## AlGa3PAs3 [Amm2], +1.5% biaxial strain in the (001) plane
MS-B86bl results
energy relative to the unstrained cell: 4.351 meV/atom
mean in-plane stress, positive in tension: 1.940 GPa

## magnesium fluoride [Pa-3], at 8 GPa
DFT-r2SCAN results
remark: without LO-TO splitting
highest zone-center phonon: 521 cm⁻¹
observed: MgF2 (P42/mnm) at ambient pressure: highest zone-centre phonon 515 cm⁻¹ (polarized Raman scattering at room temperature)

## AlIn3P2AsSb [P1], +2% uniaxial strain along [010]
HISS results
computed band gap: 1.55 eV

## MgYZn2In [I-4m2]
PET-OMat-S (machine-learned potential) results
formation energy: -0.30 eV per atom

## ordered Ga0.125Al0.875P [P3m1]
PET-OMAD-S (machine-learned potential) results
remark: without LO-TO splitting
highest zone-center phonon: 459 cm⁻¹

## Al2GaInN4 [P-42m]
PET-OMat-S+D3(BJ) (machine-learned potential) results
volume: 11.9 Å³ per atom

## Al4NiRhRu2 [Pmm2]
r2SCAN+SOC results
volume: 12.9 Å³ per atom

## Cs2MgPbSe4 [I-42m]
DFT-r2SCAN results
formation energy: -1.07 eV per atom

## BiNi4In4Sb3 [P-43m]
DFT (LDA) results
volume: 19.8 Å³ per atom

## GeSn6C [P3m1], -1.2% biaxial strain in the (0001) plane
DFT-r2SCAN results
lattice constant a: 4.228 Å
lattice constant c: 14.53 Å
density: 5.882 g/cm³
mean distance to the nearest neighbour: 2.533 Å
shortest distance from C to its first shell of neighbours: 2.207 Å
longest distance from C to its first shell of neighbours: 2.207 Å

## SnZnAg2S3Te [Cm]
WC results
volume: 24.1 Å³ per atom

## SnZnCuAgTe4 [I-4]
PET-MAD-S 1.6 (machine-learned potential) results
lowest optical phonon at the zone centre (negative if imaginary): 43.72 cm⁻¹
mean lattice thermal conductivity at 300 K: 4.008 W/(m K)
lattice thermal conductivity across the c axis at 300 K: 4.186 W/(m K)
lattice thermal conductivity along the c axis at 300 K: 3.651 W/(m K)
mean lattice thermal conductivity at 300 K with a single isotope of each element: 4.056 W/(m K)

## RhAg2O2F [P-3m1]
SevenNet-0 (machine-learned potential) results
remark: doubtful: the cell is unstable against strain in DFT
elastic constant C11: 112.1 GPa
elastic constant C12: 94.95 GPa
elastic constant C13: 70.99 GPa
elastic constant C33: 95.22 GPa
elastic constant C44: -34.26 GPa

## ordered Sc0.75Al0.25N [Amm2]
HISS results
remark: doubtful: the cell and its end members may not have kept one structure
energy of mixing from AlN and ScN in the P42/mnm structure: 72.51 meV/atom

## VHfS2Se2 [C2/m]
rVV10 results
volume: 21.8 Å³ per atom

## TaCu2In [Fm-3m]
MACE-MPA-0 (machine-learned potential) results
lowest optical phonon at the zone centre (negative if imaginary): 117.2 cm⁻¹